DFT results

crystal & space group & case & functional & remark & result & measured \\
\hline
In7GaP8 & Fmm2 & Sn_In (site 1 of 3), 1 in 14 & LAK & - & calculated largest energy gap near the Fermi level 1.336 eV; calculated E_LUMO − E_HOMO 0.000 eV & - \\
Y2CS & R-3m & Va_S^{0}, 28-atom cell & PBEsol0 & - & calculated largest energy gap near the Fermi level 0.675 eV & - \\
Cu2TeSe3 & Cc & - & DFT-LDA & - & calculated largest energy gap near the Fermi level 0.303 eV; calculated E_LUMO − E_HOMO 0.303 eV & - \\
MgCdZnS3 & Cm & - & SG4 & - & calculated largest energy gap near the Fermi level 2.006 eV; calculated E_LUMO − E_HOMO 2.006 eV & - \\
mercury(II) tellurite & P-1 & Cd_Hg (5-fold site), 1 in 8 & r2SCAN meta-GGA & doubtful: the cell isn't fully relaxed & calculated largest energy gap near the Fermi level 2.649 eV; calculated E_LUMO − E_HOMO 2.649 eV & - \\
lithium yttrium tungstate & P2/c & - & HSE06 hybrid DFT & - & calculated largest energy gap near the Fermi level 5.118 eV; calculated E_LUMO − E_HOMO 5.118 eV & - \\
SrMnCr2O8 & P-3 & W substituting for Cr, 1 in 6 & r2SCAN+rVV10 & not the ground state & calculated largest energy gap near the Fermi level 1.083 eV; calculated E_LUMO − E_HOMO 1.083 eV & - \\
RbGaH2 & Pnma & In_Ga, 1 in 16 & DD-r2SCANH+SOC & - & calculated largest energy gap near the Fermi level 2.662 eV; calculated E_LUMO − E_HOMO 2.662 eV & - \\
CaIn2SnO6 & R3 & Va_In^{0} (site 1 of 2), 30-atom cell & DFT (PBEsol) & doubtful: the cell, or its vacuum, may be too small for this result & calculated largest energy gap near the Fermi level 1.331 eV; calculated E_LUMO − E_HOMO 0.048 eV & - \\
magnesium aluminate & Cmcm & P_Mg, 16.7% P & DSH & - & calculated largest energy gap near the Fermi level 4.218 eV; calculated E_LUMO − E_HOMO 4.218 eV; cell spin magnetic moment 1 μ_B; largest local magnetic moment (spin contribution) 0.266 μ_B & - \\
Au4FBr3 & Cmm2 & - & HSE06+D3(BJ) & - & calculated largest energy gap near the Fermi level 2.133 eV; calculated E_LUMO − E_HOMO 2.133 eV & - \\
Mg2STe & R3m & Va_S^{0}, 64-atom cell & r2SCAN+D3(BJ) & - & calculated largest energy gap near the Fermi level 1.994 eV; calculated E_LUMO − E_HOMO 1.994 eV & - \\
potassium niobate & Amm2 & Hf_K, 25% Hf & SCAN0 & doubtful: a hybrid seldom loses a moment, so this one has probably kept a false state from its start & calculated largest energy gap near the Fermi level 3.940 eV; calculated E_LUMO − E_HOMO 0.000 eV; cell spin magnetic moment 0.000 μ_B; largest local magnetic moment (spin contribution) 0.046 μ_B & - \\
wurtzite zinc telluride & - & Sn_Te, 1 in 18 & TASK & - & calculated largest energy gap near the Fermi level 1.961 eV; calculated E_LUMO − E_HOMO 0.000 eV & ZnTe (P63mc): band gap 2.3 eV (nanostructure, micro-photoluminescence of single nanowires at room temperature) \\
potassium calcium chloride & Cmcm & Sr_Ca, 1 in 6 & DD-r2SCANH & doubtful: the step to a band edge, which was taken from another method's bands, may not hold here & calculated largest energy gap near the Fermi level 8.802 eV; calculated E_LUMO − E_HOMO 8.802 eV & - \\
Sn5S4Se6 & P3m1 & neutral Se vacancy (site 2 of 6), 45-atom cell & r2SCAN+rVV10 & - & calculated largest energy gap near the Fermi level 0.579 eV; calculated E_LUMO − E_HOMO 0.579 eV & undoped SnS0.8Se1.2 (alloy, P-3m1): band gap 1.53 eV (300 K, piezoreflectance) \\
calcium indate & Cmcm & Va_O^{0} (next to 2 Ca and 3 In), 28-atom cell & HSE06 hybrid DFT & doubtful & calculated largest energy gap near the Fermi level 1.525 eV & undoped CaIn2O4 (Pnma): band gap 3.2 eV (powder, approximate, RuO2-loaded photocatalyst) \\
pyrochlore manganese pyroantimonate & - & - & HSE12 & not the ground state & calculated largest energy gap near the Fermi level 1.982 eV; calculated E_LUMO − E_HOMO 1.982 eV; largest local magnetic moment (spin contribution) 4.524 μ_B & - \\
Cd7HgS7Se & R3m & neutral Cu interstitial, 48-atom cell & HSE06 hybrid DFT & - & calculated largest energy gap near the Fermi level 1.034 eV; calculated E_LUMO − E_HOMO 0.000 eV & - \\
Rb2Cu2TiTe4 & C222 & Sb substituting for Te, 1 in 16 & HISS & doubtful & calculated largest energy gap near the Fermi level 0.785 eV & - \\
Ag4HgGe2S7 & Cc & - & HSE06 hybrid DFT & - & calculated largest energy gap near the Fermi level 1.640 eV; calculated E_LUMO − E_HOMO 1.640 eV & - \\
YScIn2N4 & P21/m & Zr_Y, 1 in 4 & r2SCAN meta-GGA & - & calculated largest energy gap near the Fermi level 1.565 eV; calculated E_LUMO − E_HOMO 0.000 eV & - \\
chalcopyrite magnesium silicon phosphide & I-42d & Ta_Mg, 1 in 10 & r2SCAN meta-GGA & - & calculated largest energy gap near the Fermi level 1.098 eV; calculated E_LUMO − E_HOMO 0.000 eV & undoped MgSiP2 (chalcopyrite, I-42d): band gap 2.34 eV (UV-vis-NIR transmittance) \\
InAl3P3As & Cm & Va_In^{0}, 48-atom cell & revTPSS & doubtful: the moment doesn't fit the electron count, so bands are partly filled on this k-mesh & calculated largest energy gap near the Fermi level 1.078 eV; calculated E_LUMO − E_HOMO 0.000 eV & - \\